DFT results

L12 ZrAl3 [Pm-3m] was studied in PBE, where its elastic tensor component C44 equals 72.79 GPa, its VRH Poisson's ratio equals 0.238, its polycrystalline longitudinal elastic wave velocity vl equals 6.791 km s⁻¹, its transverse elastic wave velocity in the polycrystal equals 3.982 km s⁻¹ and its Debye temperature from elastic constants equals 508.4 K. Experimentally, ZrAl3 (I4/mmm) has a Poisson's ratio of 0.19 (single crystal) and a Debye temperature of 575 K (from elastic constants, from measured room-temperature elastic constants).